Calculated properties

- LiCrTe2 (P-3m1), spins up-up-down: r2SCAN+SOC largest spin moment on one atom 3.288 μB, largest orbital moment on one atom, in size 0.030 μB, energy relative to the parallel start -1.494 meV per Cr atom [measured: LiCrTe2 (P-3m1): ordered moment 3.09 μB (for Cr, 1.8 K, neutron powder diffraction)]